## Pt₅Se₇STe₂ (P1̄, no. 2), close pair
r2SCAN+D3(BJ) results
d_min(S–S): 3.153 Å

## Ta₂Mo₂S₅Se₃ (P3m1, no. 156), neutral selenium vacancy (V_Se) (site 2 of 3), 48-atom cell
r2SCAN+D3(BJ) results
remark: doubtful: the cells may differ in a second way, such as a distortion that only some of them made, so their differences needn't come from the stated change
maximum host-atom displacement Δr_max: 0.063 Å

## Ti3Pt2NiSi3 (P3m1), (11-20) surface, 6.1 Å film
r2SCAN+rVV10 results
surface energy σ: 2.55 J m⁻²

## Sc₂NiAl₄Ge₂(101) (I4/mmm, no. 139), 7.8 Å film
PBEsol results
remark: doubtful
density of states within about 0.2 eV of the Fermi energy: 0.483 states/eV per atom

## Ta₅Rh(010) (Cmmm, no. 65), 6.8 Å film
r²SCAN results
surface energy σ: 3.00 J m⁻²

## barium hafnium sulfide (BaHfS₃) (R3̄c, no. 167), strontium dopant on a barium site (Sr_Ba), 1 in 6
HSE06 results
theoretical largest spacing between adjacent energy levels near the Fermi level: 2.002 eV
theoretical ε(lowest unoccupied) − ε(highest occupied): 2.002 eV

## trinickel silicide (Ni₃Si) (Pm3̄m, no. 221), lead dopant on a silicon site (Pb_Si), 1 in 8
rev-vdW-DF2 results
remark: doubtful: it includes the strain energy of another functional's geometry
ΔE_sub: 2.82 eV

## Co2B (I4/mcm), Pd substituting for Co, 1 in 16
PBEsol results
density of states within about 0.4 eV of the Fermi energy: 1.024 states/eV per atom
spin polarization near EF: -46.01 %
total magnetic moment per cell: 13.54 μ_B
largest single-site spin moment (m_max): 1.209 μ_B

## bridgmanite (magnesium metasilicate) (Pnma, no. 62)
HSE06 results
theoretical largest spacing between adjacent energy levels near the Fermi level: 7.790 eV
theoretical ε(lowest unoccupied) − ε(highest occupied): 7.790 eV
experimental value: MgSiO3 (enstatite, Pbca): band gap = 8.8 eV (300 K, normal-incidence specular reflectance)

## SrAlGa₅ (P4mm, no. 99)
r2SCAN-L results
remark: doubtful: it includes the strain energy of another functional's geometry
excess enthalpy over a mechanical mixture of P4/mmm SrGa₆ and P4/mmm SrAl₆: -3.726 meV per atom

## Au₄Ga₃Sb₃ (P3m1, no. 156), zinc dopant on a gold site (Zn_Au) (site 3 of 4), 1 in 12
HSE06 results
density of states within about 0.4 eV of the Fermi energy: 0.307 states/eV per atom

## Sc₅MnCu₄ (P4/mmm, no. 123)
LDA results
remark: doubtful: the run may have ended in a false, metastable or unconverged electronic or spin state
density of states within about 0.2 eV of the Fermi energy: 1.266 states/eV per atom
largest single-site spin moment (m_max): 0.000 μ_B

## α-silver aluminate
r2SCAN+D4 results
volume per atom: 10.9 Å³/atom
experimental value: AgAlO2 (P63/mmc): volume = 11.09 Å³/atom (diffraction)

## Cs₂NiCl₅(100) (I4mm, no. 107), 14.4 Å film
HISS results
theoretical band gap: 2.10 eV

## ScPdAuZn(110) (F4̄3m, no. 216), 9.0 Å film
PBEsol results
surface energy σ: 1.29 J m⁻²

## HfAuAg (I4mm, no. 107), neutral carbon in an interstitial position (Cᵢ), 27-atom cell, from the pure elements
HSE06 results
remark: doubtful: it includes the strain energy of another functional's geometry
formation energy: 2.25 eV

## ZrPd₂Ag (P4/mmm, no. 123)
r²SCAN results
density of states within about 0.4 eV of the Fermi energy: 0.392 states/eV per atom

## Ga3Al2PAs4 (Cm), (010) surface, 4.0 Å film
r²SCAN results
surface energy σ: 0.64 J m⁻²

## Pt2Ni3 (R-3m), Au substituting for Pt, 25% Au
PBEsol+DMFT results
maximum dynamically screened moment of a d shell in the paramagnetic state: 0.490 μ_B
maximum short-time (τ = 0) d-shell moment: 1.056 μ_B

## MgHg₄Te₅ (Cm, no. 8), neutral tellurium vacancy (V_Te) (site 2 of 5), 30-atom cell, from the pure elements
PET-MAD-S 1.6 (machine-learned potential) results
formation energy: 1.58 eV

## FeCoPt₅Ni₃ (Cm, no. 8)
r²SCAN results
density of states within about 0.4 eV of the Fermi energy: 0.807 states/eV per atom
spin polarization near EF: -55.65 %
largest single-site spin moment (m_max): 3.336 μ_B

## Y₂Ir₃Ga (R3̄m, no. 166), neutral antisite gallium on the iridium sublattice (Ga_Ir), 24-atom cell, from the pure elements
r²SCAN results
formation energy: 0.40 eV

## Ta₂NbW₅(100) (I4/mmm, no. 139), 6.8 Å film
PBEsol results
electron work function: 4.82 eV

## CaAg₂Ge₂(100) (I4/mmm, no. 139), 8.6 Å film
HSE06 results
remark: doubtful: it includes the strain energy of another functional's geometry
surface energy σ: 0.92 J m⁻²

## Tl₂TaNbO₂Br₈ (P1, no. 1)
r2SCAN+rVV10 results
remark: doubtful: it includes the strain energy of another functional's geometry
excess enthalpy over a mechanical mixture of C2 TlNbOBr₄ and C2 TlTaOBr₄: 1.867 meV per atom

## MgCdO₂ (I4̄2d, no. 122), neutral magnesium vacancy (V_Mg), 32-atom cell
AM05 results
total magnetic moment per cell: 2 μ_B
largest single-site spin moment (m_max): 0.376 μ_B

## PdCuGaO₄ (Imma, no. 74), neutral gallium vacancy (V_Ga), 28-atom cell
PBEsol results
total magnetic moment per cell: 3 μ_B
largest single-site spin moment (m_max): 0.409 μ_B

## Ga8P3As4Sb (Pm), neutral Ga vacancy (site 3 of 8), 32-atom cell, from the pure elements
PET-OMat-S+D3(BJ) (machine-learned potential) results
formation energy: 2.56 eV

## CoGa₂ (I4/mmm, no. 139)
WC results
remark: doubtful: it includes the strain energy of another functional's geometry
E_form: -0.21 eV atom⁻¹

## TaRu2In (P4/mmm), (110) surface, 9.0 Å film
LDA results
remark: doubtful: it includes the strain energy of another functional's geometry
surface energy σ: 2.31 J m⁻²

## BeTl2SiTe4 (I-42m), (100) surface, 4.2 Å film
LDA results
remark: doubtful: it includes the strain energy of another functional's geometry
surface energy σ: 0.38 J m⁻²

## Ba2Si (Pnma), As substituting for Si, 1 in 8
r²SCAN results
lattice parameter a: 8.428 Å
unit-cell parameter b: 5.380 Å
unit-cell parameter c: 10.16 Å
mean dopant-site bond length (CN = 9): 3.592 Å
volume change per atom: -0.654 %